Calculated properties

CsK2CdCl5 (space group Immm) by r2SCAN+rVV10 shifted to the HSE06 gap -> static index of refraction (electronic only) 1.64, high-frequency dielectric constant ε∞ 2.70, n at 589 nm 1.66, optical birefringence (λ → ∞) 0.014, 589 nm birefringence 0.015, Abbe number Vd 43
KCu(CO3)F (space group Pmc21) by r²SCAN -> net spin moment 0.00 μB per atom
ZnS (space group P3m1) by r2SCAN shifted to the HSE06 gap -> static index of refraction (electronic only) 2.28, high-frequency dielectric constant ε∞ 5.20, n at 589 nm 2.37, optical birefringence (λ → ∞) 0.009, 589 nm birefringence 0.010, Abbe number Vd 20; vs experiment: ZnS (F-43m): refractive index 2.37 (at 589 nm); ZnS (phase not stated): electronic permittivity 5.2; ZnS (wurtzite, P63mc): size of the birefringence 0.004 (single crystal, at 1400 nm)
Pr2ReC2 (space group Pnma) by r²SCAN -> nearest-neighbour bond length d(Re–C) 1.90 Å, nearest-neighbour bond length d(Pr–C) 2.62 Å
AcHg2Al2 (space group P4/nmm) by r²SCAN -> interband imaginary permittivity ε″ at 3 eV 19, interband imaginary permittivity ε″ at 5 eV 5.0
BaCaZn (space group I4mm) by r²SCAN -> hyperbolic bandwidth 0.00 eV, average interband contribution to Im(ε) in the 800–2500 nm range 31
K2Am2Ti3O10 (space group Fmm2) by r²SCAN -> 3p-projected electron count per K site in the occupied bands 5.9, VBM-referenced center of mass of the occupied K 3p partial DOS -13.19 eV, 6d-projected electron count per Am site in the occupied bands 1.1, VBM-referenced center of mass of the occupied Am 6d partial DOS -4.29 eV, 5f-projected electron count per Am site in the occupied bands 6.2, VBM-referenced center of mass of the occupied Am 5f partial DOS -0.92 eV
Li4CeY3S8 (space group R-3m) by r2SCAN shifted to the HSE06 gap -> calculated absorption threshold measured from the band-gap energy 0.43 eV, E_onset (direct absorption, α = 10/μm) 5.36 eV, α at 589 nm (direct transitions only) 0.00 per μm, limiting efficiency of a 0.5-micrometre-thick solar cell based on the direct absorption spectrum 5.9 %